Simulation summary

Compound	Space group	System	Functional	Remark	Result
Ga1 O3 Sc1 (100) surface	C2/m, #12	-	G₀W₀@r²SCAN, with the vacuum from r²SCAN	-	ionisation energy by G0W0 at the most stable face 8.01 eV; electron affinity by G0W0 at the most stable face 1.96 eV
Be1 Cd3 S4	I$\bar{4}$2m, #121	start: HSE06	GW (G₀W₀@HSE06)	-	calculated band gap 3.39 eV
Hf3Zr2Ni2	C2/m	-	r²SCAN	-	bulk modulus 124 GPa
N1 Si1 Zr2	P6$_3$/mmc, #194	-	r²SCAN	-	density 6.03 g/cm³; energy above competing phases 228 meV/atom; cohesive energy 6.45 eV/atom; states at Fermi level 0.39 per eV per atom
Bi3 O3 S1	R$\bar{3}$, #148	neutral point defect V$_{O}$	r²SCAN	-	change of the net moment by a vacancy 0.00 μB
C3 N1 Ti8	P6$_3$mc, #186	neutral point defect V$_{N}$	r²SCAN	-	change of the net moment by a vacancy 0.00 μB
Co2 In8 Mn1	Cmmm, #65	-	r²SCAN	-	elongation of the equilibrium shape 1.06; flatness of the equilibrium shape 1.004; share of the equilibrium shape on its main form of face 21 %; mean surface energy of the equilibrium shape 0.84 J/m²; formation energy of a 5 nm particle 0.138 eV per atom; sphericity of the equilibrium shape 0.96
Ge1 Mn1 Zn1	P4/nmm, #129	-	r²SCAN	-	bulk modulus 71 GPa
Ge4 Sb1 Se5	Immm, #71	-	r²SCAN+rVV10	-	net magnetic moment 0.00 μB per atom
Cu1 Li2 O2 (011) surface	Immm, #71	-	r²SCAN	on (011), nearest to Li and O	barrier to splitting adsorbed H2 in r2SCAN 1.07 eV; barrier to splitting gaseous H2 in r2SCAN 0.985 eV; transition-state energy for splitting H2 in r2SCAN 0.98 eV
Hf1 O5 Te1	P2$_1$/c, #14	-	G₀W₀@r²SCAN (with r²SCAN's spin-orbit coupling added)	-	calculated least direct gap by G0W0 with spin-orbit coupling 4.73 eV; calculated excess of the least direct gap over the band gap by G0W0 with spin-orbit coupling 0.00 eV
Hf8 N5	P$\bar{4}$m2, #115	-	r²SCAN	-	net magnetic moment 0.00 μB per atom
GeAsSe	Pnna	interstitial Ni	r²SCAN+rVV10, against HSE06's band edges	-	defect's donor level, below the conduction-band bottom 1.28 eV; defect's deepest level, from the nearer band edge 0.99 eV
Bi3SbTe6	P21/m	-	r²SCAN+rVV10	-	formation energy -0.19 eV per atom
Cu1 K2 Te4 V1	Fddd, #70	-	r²SCAN	-	formation energy -0.73 eV per atom
Ag4 Hg3 Se9 Sn2	P1, #1	-	HSE06+D3	-	calculated least direct gap 0.87 eV; calculated band gap with spin-orbit coupling 0.81 eV; density 6.93 g/cm³; energy above competing phases 33 meV/atom
Ga1 N1 O2 Zn2	Cmc2$_1$, #36	point defect H$_{i}$	the study of a defect (r²SCAN, against HSE06's band edges)	-	defect's formation energy in mid-gap, under the growth that favours it 0.47 eV
Ca1 Mg2 N2	P$\bar{3}$m1, #164	-	a hybrid's calculation of manganese's light (HSE06 ΔSCF on r²SCAN+U's structure, scaled to measurement)	relaxed in a mixed state, so perhaps too high	energy of Mn²⁺'s emission 1.568 eV
Li3CuO3	P42/mnm	-	r²SCAN+rVV10	-	depth of the self-trapped hole's level 1.06 eV; hole self-trapping energy 0.323 eV
Ti2ZnN	Cmcm	-	r²SCAN	-	net magnetic moment 0.00 μB per atom
Pb1 Rh1 Sr1 (100) surface	Pnma, #62	-	r²SCAN	-	work function 2.37 eV
Ga9 Ni2 Y3	Immm, #71	-	r²SCAN	-	mean energy of a set of vacancies 0.77 eV
thortveitite-type Sc$_2$Ge$_2$O$_7$ (110) surface	-	-	r²SCAN+rVV10	-	semilocal electron affinity 2.92 eV; semilocal ionisation energy 8.02 eV
beta′-MoO$_3$	P2$_1$/c, #14	-	r²SCAN	-	net magnetic moment 0.00 μB per atom
As1 Ga3 O7	R3m, #160	-	r²SCANh	-	calculated least direct gap 4.57 eV; calculated band gap with spin-orbit coupling 4.47 eV; density 5.22 g/cm³; energy above competing phases 16 meV/atom
Cd7 Hg16 Mg8 S32 Sr1 (103) surface	I$\bar{4}$2m, #121	-	r²SCAN	-	surface energy 0.45 J/m²
Na1 Te8 Ti4	R$\bar{3}$m, #166	-	r²SCAN+rVV10	-	shear modulus 15 GPa; Young's modulus 38 GPa
La1 Li1 Se2	P2$_1$/c, #14	-	HSE06	-	calculated least direct gap 2.54 eV; calculated band gap with spin-orbit coupling 2.16 eV
As2 Hg1 Sn1	P$\bar{4}$m2, #115	-	r²SCAN+rVV10	-	volume 28.1 Å³ per atom
N4 Sc4 Zr1	I4/m, #87	-	r²SCAN	-	elongation of the equilibrium shape 1; flatness of the equilibrium shape 1.072; share of the equilibrium shape on its main form of face 64 %; mean surface energy of the equilibrium shape 1.46 J/m²; formation energy of a 5 nm particle -1.721 eV per atom; sphericity of the equilibrium shape 0.82
Sr3Zr2O7	I4/mmm	start: r²SCAN	GW (G₀W₀@r²SCAN)	-	calculated band gap 5.47 eV
Bi3SbS6	Pmc21	-	HSE06 with spin-orbit coupling	-	excess of the least direct gap over the band gap by HSE06 with spin-orbit coupling 0.04 eV; narrowing of HSE06's band gap by spin-orbit coupling 0.43 eV